Calculated properties

Calculations on a cubic InN(110) slab (space group F4̄3m) (7.1 Å film) with r2SCAN yield an ionization energy of 5.46 eV.
Calculations on a trigonal InGaAlAs₃(112̄0) slab (space group P3m1) (6.2 Å film) with HSE06@PBE yield an ionization energy of 5.52 eV.
With HSE06@PBE, we obtain for an isolated sheet of trigonal MoSTe (space group P3̄m1) (4 layers) an ionization energy of 5.31 eV.
Experiment gives Ge2SSe (alloy, Pnma) an ionisation energy of 5.6 eV (XPS). With HSE06@PBE, we obtain for an isolated sheet of orthorhombic Ge₂SSe (space group Pmc2₁) (2 layers) (remark: doubtful) an ionization energy of 4.89 eV.
With PBE, we obtain for an orthorhombic In₂TeS(100) slab (space group Pmn2₁) (4.3 Å film) an ionization energy of 5.49 eV.
Calculations on the (110) surface of zinc-blende AlP (space group F-43m) (9.7 Å film) with HSE06@PBE yield an ionization energy of 6.19 eV.
With HSE06@PBE, we obtain for an orthorhombic InAlN₂(100) slab (space group Pna2₁) (8.6 Å film) an ionization energy of 6.12 eV.
Calculations on a thin (111)-oriented layer of CaF₂ (about 9 Å thick) with MS2 yield an ionization energy of 8.28 eV.
With optB88-vdW, we obtain for an isolated sheet of trigonal In₂SeS (space group P3m1) (3 layers) (remark: doubtful) an ionization energy of 5.84 eV.
With r2SCAN, we obtain for a trigonal In₃P₂As(112̄0) slab (space group P3m1) (8.5 Å film) an ionization energy of 5.35 eV.
With PBE, we obtain for the (010) surface of CdHg2Zn2Te5 (space group Cm) (6.6 Å film) an ionization energy of 4.94 eV.
With HSE06@PBE, we obtain for a monoclinic Ga₃AlP₃As(010) slab (space group Cm) (7.9 Å film) an ionization energy of 5.79 eV.
Calculations on the (11-20) surface of NaBiSSe (space group R3m) (4.1 Å film) with PBE yield an ionization energy of 4.91 eV.
With HSE06@PBE, we obtain for an isolated sheet of monoclinic WSeS (space group C2/m) (4 layers) an ionization energy of 5.11 eV.
With PBE+D3(BJ), we obtain for an isolated sheet of rhombohedral Pt₂PBr (space group R3m) (2 layers) (remark: doubtful) an ionization energy of 5.54 eV.
Calculations on a tetragonal NbNO(110) slab (space group I4₁md) (4.2 Å film) with HSE06@PBE yield an ionization energy of 6.46 eV.
With RPBE, we obtain for the (100) surface of YSc2InN4 (space group I4/mmm) (4.6 Å film) an ionization energy of 3.07 eV.
Calculations on an isolated sheet of Y₂Te₂S with rSCAN yield an ionization energy of 6.05 eV.
With HSE06, we obtain for an isolated sheet of MgZnCl₄ an ionization energy of 8.96 eV.
When the (110) surface of ZnS (F-43m) is measured, the ionisation energy is 7.5 eV ((110) face, photoemission). With PBEsol, we obtain for a zinc blende ZnS(110) slab (5.7 Å film) an ionization energy of 5.99 eV.
With optB88-vdW, we obtain for an isolated sheet of rhombohedral BiSbSeTe₂ (space group R3m) (2 layers) (remark: doubtful) an ionization energy of 3.93 eV.
With HSE06@PBE, we obtain for a tetragonal In₂GaP₃(100) slab (space group I4̄m2) (4.0 Å film) an ionization energy of 5.76 eV.
Calculations on a sheet of ε-InSe (space group P-6m2) (2 layers) with LDA yield an ionization energy of 5.85 eV.
Calculations on the (100) surface of MgZn2S2Se (space group I-4m2) (6.0 Å film) with HSE06@PBE yield an ionization energy of 6.49 eV.